Calculated properties

Within r²SCAN, CoCu [P-3m1] is found to have a theoretical band gap of 0.00 eV. Pb3Sn2 [Cmcm] was studied in r²SCAN, where its theoretical band gap equals 0.00 eV. Within HSE, InIrS3 [I4_1/amd] is found to have a theoretical band gap of 1.66 eV. Within HSE, Mg2TiN2F2 [R-3m] is found to have a theoretical band gap of 1.98 eV. Within HSE, PtHfO4 [Pnma] is found to have a theoretical band gap of 3.36 eV. PbHfO3 [R3c] was studied in DD-RSH-CAM with spin-orbit coupling, where its theoretical band gap equals 4.32 eV. Measurements on PbHfO3 (perovskite, Pbam) find a band gap of 3.4 eV (optical measurement). anatase-type SnO2 was studied in HSE, where its theoretical band gap equals 3.48 eV. Experiment gives SnO2 (rutile, P42/mnm) a band gap of 3.7 eV. Ra2Hf2Si3O12 [P213] was studied in r²SCAN, where its theoretical band gap equals 5.11 eV. Within DD-RSH-CAM with spin-orbit coupling, CuAl5S8 thiospinel is found to have a theoretical band gap of 3.00 eV. Within HSE, TlCuThTe3 [Pnma] is found to have a theoretical band gap of 1.31 eV. CuZn2GaS4 [I-42m] was studied in HSE, where its theoretical band gap equals 2.63 eV. Hg3IrO6 [R-3] was studied in HSE, where its theoretical band gap equals 1.09 eV. Within r2SCAN+U, Ba4SrFeSb2O12 [Fmm2] is found to have a theoretical band gap of 0.96 eV. Ti3GeO [Cmcm] was studied in r²SCAN, where its theoretical band gap equals 0.00 eV. Within HSE, Ca2HgAs2 [Cmc2_1] is found to have a theoretical band gap of 0.88 eV. Within HSE, SnGe4Te5 [R3m] is found to have a theoretical band gap of 0.63 eV. Within HSE, Ag3Sn5P6 [I-43m] is found to have a theoretical band gap of 0.98 eV. AlBO3 [C2/c] was studied in DD-RSH-CAM, where its theoretical band gap equals 10.61 eV. Hg2Ni3TeO8 [P2/c] was studied in r2SCAN+U, where its theoretical band gap equals 1.32 eV. Within HSE, InAl2BiSb2 [P3m1] (remark: without spin-orbit coupling) is found to have a theoretical band gap of 0.44 eV. SnP2O6 [R-3] was studied in DD-RSH-CAM with spin-orbit coupling, where its theoretical band gap equals 7.50 eV. MgZnO2 [P-6m2] was studied in G0W0 with spin-orbit coupling, where its theoretical band gap equals 3.67 eV. When Mg0.5Zn0.5O (alloy) is measured, the band gap is 4.5 eV (film). CuCl2 [Pbca] was studied in HSE, where its theoretical band gap equals 2.59 eV. Within HSE, Sr2HfSe4 [Pbam] is found to have a theoretical band gap of 1.82 eV. ZrSnO4 [Pmmm] was studied in HSE, where its theoretical band gap equals 3.66 eV. Within HSE, LiAgGa2Te4 [I-42m] is found to have a theoretical band gap of 1.14 eV. Within HSE, BiB3O6 [C222_1] is found to have a theoretical band gap of 5.21 eV. In the lab, BiB3O6 (C2) shows a band gap of 4.55 eV (single crystal). Na4SrSb2 [R-3m] was studied in HSE06+D3, where its theoretical band gap equals 1.55 eV. cinnabar-type HgSe [P3221] was studied in r2SCAN+rVV10, where its theoretical band gap equals 1.06 eV. In the lab, HgSe (F-43m) shows a band gap of 0.0 eV (zero-gap material). Within HSE, ZnBe2O3 [Cmc2_1] is found to have a theoretical band gap of 5.75 eV. Within HSE, Li6BeO4 [P4_2/nmc] is found to have a theoretical band gap of 7.15 eV. Within r²SCAN, Be6B [R-3] is found to have a theoretical band gap of 0.00 eV.